(N2H6)2(N2H5)2(P6O18) (P-1): calculated and measured properties

Volume: calculated: r²SCAN+rVV10 9.35 Å³/atom | measured: 9.58 Å³/atom (diffraction)